Simulation summary

Formula; Symmetry; Case; observed; Method; Remark; Result
Cu-Co-Ni compound CuCo4Ni3; P-4m2; -; -; MACE-MPA-0 (machine-learned potential); -; volume 11.1 Å³/atom
hafnium tantalum carbide Hf3TaC4; P4/mmm; -; -; GGA-PBEsol; -; lowest optical phonon at the zone centre (negative if imaginary) 114.8 cm⁻¹
SnSSe; -; sheet; -; HSE; doubtful; ionization energy 6.63 eV
Ge2SeTe; Pmn21; +1.12% shear strain between [001] and [010]; -; LDA; -; "energy relative to the unstrained cell 0.168 meV/atom; shear stress 0.197 GPa; hole mass (harmonic mean over directions) 0.254 m_e"
tantalum titanium vanadium carbide Ta2TiVC4; C2/m; uniaxially strained by -2.4% along [010]; -; optB86b-vdW; -; density of states within about 0.2 eV of the Fermi level 0.402 states/eV per atom
TiV2; Fd-3m; -0.75% uniaxial strain along [111]; -; GGA-PBEsol; -; volume 14.4 Å³/atom
wurtzite CuCl; P63mc; -; volume = 21.25 Å³/atom (diffraction); CHGNet 0.3.0 (machine-learned potential); -; volume 19.7 Å³/atom
vanadium nitride VN; P-6m2; in the TaN lattice; -; GGA-PBE; -; density of states at the Fermi level 0.145 states/eV per atom
ordered Sn1.5Ge1.5N4; R-3m; (0001)-plane biaxial strain: +1.5%; -; GGA-PBEsol; -; mean electron effective mass 0.11 m_e
Cu-Co-Al compound CuCoAl2; Fm-3m; -; -; PET-OMat-S (machine-learned potential); -; bulk modulus 145 GPa
Si-I; -; -; shear modulus = 63.7 GPa (diamond cubic, 300 K, square root of c44(c11-c12)/2 from single-crystal constants), Young's modulus = 160 GPa (300 K, nominal value), C11 = 167 GPa, C12 = 64 GPa (single crystal, 300 K), C44 = 79.56 GPa (cubic, single crystal); r²SCAN; -; "shear modulus (Hill average) 69.40 GPa; Young's modulus (Hill average) 168.4 GPa; elastic constant C11 169.4 GPa; elastic constant C12 62.31 GPa; elastic constant C44 82.56 GPa"
Pb3Si5Ge8; Pmm2; -; -; PET-MAD-S 1.6 (machine-learned potential); -; formation energy 0.16 eV/atom
copper vanadium oxide CuV2O6; P-1; (010)-plane biaxial strain: +0.75%; -; GGA-PBE; -; computed band gap 1.69 eV
Li-Zn compound Li3Zn; Fm-3m; -; -; GGA-PBEsol; -; formation energy -0.08 eV/atom
FeSe; Cmme; at 4 GPa; -; r²SCAN; -; "density of states within about 0.4 eV of the Fermi level 0.444 states/eV per atom; largest spin moment on one atom 2.521 μB"
MgH4As2O8; P-1; -; -; SevenNet-0 (machine-learned potential); -; bulk modulus 24 GPa